| Crystal | Symmetry | Case | Functional | Remark | Result | measured |
|---|---|---|---|---|---|---|
| ReCr2O6 | P42/mnm, #136 | - | PBE+U | - | lattice constant a 4.606 Å; lattice constant c 9.165 Å | a = 4.542, c = 8.917 Å (diffraction) |
| PbFCl | P63/mmc, #194 | +0.5% uniaxial strain along [0001] | hybrid DFT (HSE06) | - | computed band gap 4.57 eV | unstrained PbFCl (P4/nmm): band gap = 5.2 eV (single crystal, reflection spectroscopy) |
| Se | Pbam | - | PBE+D3(BJ) | doubtful | mean Fermi velocity 11.25 10⁵ m/s | - |
| HfZrO4 | Pc | at 1.5 GPa | DFT (PBE) | - | volume 11.8 Å³/atom | - |
| NaMgAs | P4/nmm, #129 | - | DFT (PBEsol) | - | computed smallest direct gap 1.004 eV | - |
| FePt2Ni | P4/mmm, #123 | - | EAM (force field) | - | volume 12.7 Å³/atom | - |
| cubic SrRuO3 | - | - | RPBE | - | magnetic moment 0.38 μB/atom | SrRuO3 (orthorhombic perovskite, Pnma): saturation moment per atom = 0.28 μB |
| wurtzite ZnSe | P63mc | +2% biaxial strain in the (0001) plane | DFT (PBEsol) | without LO-TO splitting | highest zone-center phonon 211 cm-1 | unstrained ZnSe (zinc blende, F-43m): highest zone-centre phonon = 205 cm⁻¹ (powder, 300 K, Raman scattering) |
| alpha-MoO3 | - | - | HSE06@PBE | - | computed band gap 3.34 eV | band gap = 2.8 eV (powder, diffuse reflectance) |
| MgAgCu | Imma | +2% uniaxial strain along [010] | EAM (force field) | - | volume 17.6 Å³/atom | - |
| PtSi | P4/nmm, #129 | - | DFT (PBEsol) | - | density of states within about 0.2 eV of the Fermi level 0.127 states/eV per atom; shear modulus (Hill average) 84.65 GPa; Young's modulus (Hill average) 223.0 GPa; Poisson's ratio (Hill average) 0.317; longitudinal speed of sound in a polycrystal 4.942 km/s; transverse speed of sound in a polycrystal 2.558 km/s | - |
| GdLaRh2Hg4 | Cmcm | - | PBE+U | - | magnetic moment 0.90 μB/atom | - |
| Cr2VWMn4 | R-3m, #166 | - | PET-OMat-S (machine-learned potential) | - | volume 11.9 Å³/atom | - |
| Ba4BiSb | I4mm, #107 | -2% biaxial strain in the (001) plane | AM05 | - | volume 41.1 Å³/atom | - |
| Sn2ZnO3 | - | freestanding sheet | DFT (r2SCAN) | doubtful: it relaxed to a cell whose proportions differ from the given one's by over 8% | electron affinity 2.82 eV | - |
| SiC | P63/mmc, #194 | at 10 GPa | DFT (PBE) | - | volume 8.2 Å³/atom | SiC (27-layer polytype, R3m) at ambient pressure: volume = 10.34 Å³/atom (diffraction) |